Computed values

According to r2SCAN+D3(BJ), the Li5NCl2(11-20) surface (R-3m) (9.0 Å film) has a computed smallest direct gap of 2.043 eV.

At the SCAN level, a freestanding sheet of BiSbTe3 (P2_1/m) (2 layers) shows a computed smallest direct gap of 0.515 eV.

According to r²SCAN, the Si3Ge2Sn(11-20) surface (P3m1) (8.1 Å film, hydrogen-capped) has a computed smallest direct gap of 1.415 eV.

At the HSE level, the Mg4TeSe3(11-20) surface (R3m) (6.5 Å film) shows a computed smallest direct gap of 3.175 eV.

According to PBE+D3(BJ), Bi2Sb2SeTe5 (Cm) (remark: doubtful: the gap is so narrow that the bands may be crossed or inverted) has a computed smallest direct gap of 0.077 eV.

At the GGA-PBE level, the GaAlIn2P4(010) surface (Cm) (4.0 Å film) shows a computed smallest direct gap of 2.111 eV.

According to PBE+D4, a freestanding sheet of β-gallium selenide (1 layer) has a computed smallest direct gap of 2.095 eV. In experiments on bulk GaSe (P63/mmc), the smallest direct gap is 1.97 eV (powder, diffuse reflectance).

According to PBEsol+D3(BJ), indium monosulfide (InS) (C2/m) has a computed smallest direct gap of 1.382 eV. In the lab, InS (β, orthorhombic) shows a smallest direct gap of 2.58 eV.